DFT results

Q: What does HSE give for InGeP (space group #156)?
A: The cell parameter a is 4.112 Å, the unit-cell edge length c is 10.15 Å, the volumetric mass density is 4.880 g/cm^3, the average nearest-neighbour interatomic distance is 2.467 Å, the distance from indium to the closest atom in its first coordination shell is 2.526 Å and the longest In bond length in the first coordination shell is 2.657 Å.

Q: What does r²SCAN give for VCrPt6 (space group #123) (-0.75% biaxial strain in the (001) plane)?
A: The cell parameter a is 5.460 Å, the unit-cell edge length c is 3.934 Å, the volumetric mass density is 18.03 g/cm^3, the average nearest-neighbour interatomic distance is 2.715 Å, the distance from chromium to the closest atom in its first coordination shell is 2.730 Å and the longest Cr bond length in the first coordination shell is 2.771 Å.

Q: What does GGA-PBEsol give for CoPt2Cu2Al (space group #42)?
A: The cell parameter a is 4.691 Å, the b is 7.705 Å, the unit-cell edge length c is 8.862 Å, the volumetric mass density is 12.51 g/cm^3, the average nearest-neighbour interatomic distance is 2.408 Å and the distance from platinum to the closest atom in its first coordination shell is 2.561 Å.

Task: estimate the r²SCAN result for Nb2RuIrO8 (space group #44).
Answer: cell parameter a 6.788 Å, b 6.796 Å, unit-cell edge length c 5.883 Å, volumetric mass density 7.429 g/cm^3 and average nearest-neighbour interatomic distance 1.969 Å

In the lab, Ni3S4 (Fd-3m) at ambient pressure shows a density of 4.7458 g/cm³ (300 K). In the lab, Ni3S4 (spinel, Fd-3m) at ambient pressure shows a = 9.5 Å.
Q: What does r²SCAN give for Ni3S4 (space group Fd-3m) (at 12 GPa)?
A: The cell parameter a is 9.144 Å, the volumetric mass density is 5.287 g/cm^3, the average nearest-neighbour interatomic distance is 2.134 Å, the distance from sulfur to the closest atom in its first coordination shell is 2.101 Å, the longest S bond length in the first coordination shell is 2.218 Å and the volume strain ε_V is -7.544 %.

Q: What does HSE give for Ga2Al2PAs3 (space group #156)?
A: The cell parameter a is 3.972 Å, the unit-cell edge length c is 13.06 Å, the volumetric mass density is 4.180 g/cm^3, the average nearest-neighbour interatomic distance is 2.425 Å, the distance from phosphorus to the closest atom in its first coordination shell is 2.383 Å and the longest P bond length in the first coordination shell is 2.409 Å.

Task: estimate the r²SCAN result for La2Cr2CSi2 (space group #139) (at 6 GPa).
Answer: cell parameter a 3.961 Å, unit-cell edge length c 15.22 Å, volumetric mass density 6.258 g/cm^3, average nearest-neighbour interatomic distance 2.278 Å, distance from lanthanum to the closest atom in its first coordination shell 2.541 Å and longest La bond length in the first coordination shell 2.541 Å

In experiments on C14H10 (P21), a = 8.458, b = 6.164, c = 9.482 Å (synchrotron powder X-ray diffraction, on the paper's own axes).
Q: What does r²SCAN+D3(BJ) give for C14H10 (space group #4) (remark: doubtful: two programs disagree under rVV10)?
A: The cell parameter a is 8.352 Å.

Task: estimate the GGA-PBEsol result for Fe4Pt6CoNi (space group #123) (at 8 GPa).
Answer: cell parameter a 2.653 Å, unit-cell edge length c 43.77 Å, volumetric mass density 16.30 g/cm^3, average nearest-neighbour interatomic distance 2.610 Å, distance from nickel to the closest atom in its first coordination shell 2.599 Å and longest Ni bond length in the first coordination shell 2.653 Å

Q: What does r²SCAN give for ZrSn2O6 (space group #162)?
A: The cell parameter a is 5.276 Å, the unit-cell edge length c is 4.580 Å, the volumetric mass density is 6.387 g/cm^3 and the average nearest-neighbour interatomic distance is 2.078 Å.

Q: What does r²SCAN give for NiPdIn2 (space group #25) (+0.5% biaxial strain in the (001) plane)?
A: The cell parameter a is 3.230 Å, the b is 4.540 Å, the unit-cell edge length c is 13.42 Å, the volumetric mass density is 9.988 g/cm^3, the average nearest-neighbour interatomic distance is 2.726 Å and the distance from nickel to the closest atom in its first coordination shell is 2.664 Å.

Experimentally, Sn2TiO4 (P42/mbc) has a = 8.492, c = 5.923 Å (X-ray diffraction).
Q: What does HSE give for Sn2TiO4 (space group #135)?
A: The cell parameter a is 8.539 Å, the unit-cell edge length c is 5.912 Å, the volumetric mass density is 5.382 g/cm^3 and the average nearest-neighbour interatomic distance is 2.003 Å.

Q: What does r²SCAN give for Zr8Rh2FeNi (space group #90)?
A: The cell parameter a is 6.419 Å, the unit-cell edge length c is 11.19 Å, the volumetric mass density is 7.562 g/cm^3, the average nearest-neighbour interatomic distance is 2.742 Å, the distance from rhodium to the closest atom in its first coordination shell is 2.732 Å and the longest Rh bond length in the first coordination shell is 2.883 Å.

Task: estimate the r²SCAN+rVV10 result for Ni5GaSe2 (space group #139) (-3% biaxial strain in the (001) plane).
Answer: cell parameter a 3.443 Å, unit-cell edge length c 18.86 Å, volumetric mass density 7.743 g/cm^3, average nearest-neighbour interatomic distance 2.330 Å, distance from gallium to the closest atom in its first coordination shell 2.434 Å and longest Ga bond length in the first coordination shell 2.506 Å

Measurements on Si (Fd-3m) find a density of 2.33 g/cm³ (bulk).
Task: estimate the r²SCAN result for Si (space group C2/m).
Answer: cell parameter a 10.71 Å, b 3.839 Å, unit-cell edge length c 6.537 Å, volumetric mass density 2.167 g/cm^3, average nearest-neighbour interatomic distance 2.336 Å and conventional unit cell angle β 106.1 deg

When Lu2V2O7 (Fd-3m) at ambient pressure is measured, a = 9.94 Å (powder XRD).
Task: estimate the r²SCAN result for pyrochlore Lu2V2O7 (at 4 GPa).
Answer: cell parameter a 9.860 Å, volumetric mass density 7.813 g/cm^3, average nearest-neighbour interatomic distance 1.980 Å, distance from oxygen to the closest atom in its first coordination shell 1.923 Å, longest O bond length in the first coordination shell 2.135 Å and volume strain ε_V -1.770 %